BiHgO2I (Pbcn) by r2SCAN+D4 → volume 22.3 Å³ per atom
Mo7Mn (Im-3m) by DFT-r2SCAN → maximum on-site magnetic moment 3.22 μB, volume magnetization μ0M 0.22 T, magnitude of the spin polarization at the Fermi level 2 %, energy gain of the FM state over the most stable alternative spin configuration 147.3 meV per magnetic atom
Cs2PbNiBr6 (P-6m2) by DFT-r2SCAN → volume 36.5 Å³ per atom
As2Se2S (Cc) by HSE06+D3 → volume 23.8 Å³ per atom
AlCrF6 (Imma) by DFT-r2SCAN → maximum on-site magnetic moment 2.39 μB, volume magnetization μ0M 0.00 T, energy gain of the FM state over the most stable alternative spin configuration -1 meV per magnetic atom
Ba(N3)2 (I422) by DFT-r2SCAN → volume 17.2 Å³ per atom
MnFeSn4 (P4/nbm) by DFT-r2SCAN → maximum on-site magnetic moment 3.56 μB, volume magnetization μ0M 0.00 T, magnitude of the spin polarization at the Fermi level 0.0 %, energy gain of the FM state over the most stable alternative spin configuration -25 meV per magnetic atom
Na2Rh3PdB4 (C222) by DFT-r2SCAN → ρ 5.94 g/cc, energy relative to the most stable decomposition products 31 meV/atom, cohesive energy 5.03 eV atom⁻¹, electronic density of states at the Fermi level N(EF) 0.18 per eV per atom
LiCd2InSe4 (I-42m) by r2SCAN+rVV10 → ρ 5.07 g/cc, cohesive energy 3.09 eV atom⁻¹
Mn3Ni8Cu2Ga3 (P4/mmm) by DFT-r2SCAN → volume 11.7 Å³ per atom
La3Co (Pnma) by DFT-r2SCAN → volume 29.9 Å³ per atom
Mg4ReN5 (P-1) by DFT-PBEsol → ρ 4.57 g/cc
Li2HfS3 (Immm) by rev-vdW-DF2 → ρ 4.62 g/cc
NaTiVO4 (P21) by r2SCAN+U → maximum on-site magnetic moment 1.42 μB, volume magnetization μ0M 0.00 T, energy gain of the FM state over the most stable alternative spin configuration -33 meV per magnetic atom
Li2MgTiO4 (Pmn21) by DFT-r2SCAN → E_f -2.85 eV atom⁻¹
CaY3H6 (R-3m) by DFT-PBE → volume 14.4 Å³ per atom
SrMgZnN2 (Pnma) by HSEsol → calculated energy gap 2.67 eV
HgCN2 (P21/c) by r2SCAN+D4 → ρ 6.54 g/cc, energy relative to the most stable decomposition products 435 meV/atom
LaFe2Ni3 (P6/mmm) by DFT-r2SCAN → total magnetic moment per atom 1.19 Bohr magnetons per atom
Ce2Mg3Al7C8 (P3m1) by DFT-r2SCAN → E_f -0.21 eV atom⁻¹
RbCoCl3 (Pm-3m) by DFT-HSE06 → maximum on-site magnetic moment 2.71 μB, volume magnetization μ0M 0.00 T, energy gain of the FM state over the most stable alternative spin configuration -27 meV per magnetic atom; vs experiment: RbCoCl3 (P63/mmc): ordered moment 3.19 μB (for Co, give or take 0.14, the moment's component along c, at 1.5 K, by neutron diffraction, on a powder)
K2CoO3 (C2/m) by r2SCAN+rVV10 → volume 16.5 Å³ per atom
W9H11 (R-3m) by DFT-r2SCAN → volume 8.3 Å³ per atom
LiNiO2 (C2) by r2SCAN+U → E_f -1.50 eV atom⁻¹; vs experiment: LiNiO2 (R-3m): formation enthalpy -593.2 kJ/mol, or -1.537 eV/atom (powder, 298 K, high-temperature oxide melt drop solution calorimetry)
K2Ba2W3O12 (C2) by DFT-r2SCAN → shear modulus of elasticity 12.1 GPa, E-modulus 31 GPa
CoCu3Al6 (P3m1) by DFT-r2SCAN → volume 14.2 Å³ per atom
HfGeO4 (I41/a) by HSE06+D3 → E_f -2.76 eV atom⁻¹
TiOCl (Pmmn) by r2SCAN+rVV10 → ρ 3.26 g/cc, energy relative to the most stable decomposition products 5 meV/atom, cohesive energy 5.70 eV atom⁻¹; vs experiment: density 3.14 g/cm³ (298 K)
SrLu2O2F4 (P-3m1) by r2SCAN+rVV10 → energy relative to the most stable decomposition products 45 meV/atom
LiLuGa4 (P-6m2) by DFT-r2SCAN → E_f -0.52 eV atom⁻¹
GaCrO3 (P21/m) by r2SCAN+U → total magnetic moment per atom 0.00 Bohr magnetons per atom
Pt2Ga (Pnma) by DFT-PBE → volume 15.3 Å³ per atom; vs experiment: Pt2Ga (Pmma): volume 14.67 Å³/atom (diffraction)